Calculated properties

Formula, Space group, System, Theory, Remark, Result, measured
Pb4AuRh, No. 97, "(1 0 0) surface, 10.4 Å thick layer", DFT-LDA, -, workfunction 3.96 eV, -
WGeSi, Cmcm, "(010) surface, 4.0 Å film", PW91, doubtful: it includes the strain energy of another functional's geometry, surface energy γ 1.48 J/m2, -
Mg3SnGe2Si2N8, P1, -, SevenNet-0 (machine-learned potential), -, Debye temperature from elastic wave velocities 560.8 K, -
ordered Ga0.2Al0.8N, No. 44, -, MACE-MPA-0 (machine-learned potential), -, formation energy per atom -1.27 eV per atom, -
tetragonal WO3, No. 130, "(1 0 0) surface, 7.9 Å thick layer", vdW-DF-cx, -, ionization potential 8.26 eV, -
ordered PdTe0.5Se1.5, No. 4, -, GGA-PBEsol, -, lattice constant a 6.257 angstrom; unit cell dimension b 6.250 angstrom; unit-cell edge length c 6.266 angstrom; density 7.827 g/cm3; nearest-neighbor distance averaged over all atoms 2.566 angstrom; conventional unit cell angle β 91.00 degrees, -
PtZrGe2, No. 31, "Pt(Ge)^0 (9-fold site), 32-atom simulation cell, with respect to the elemental phases", GGA-PBEsol, -, E_f -0.13 eV, -
zincblende AlN, -, -, GGA-PBE, -, atomic volume 10.7 Å³/atom, AlN (P63mc): volume = 10.43 Å³/atom (diffraction)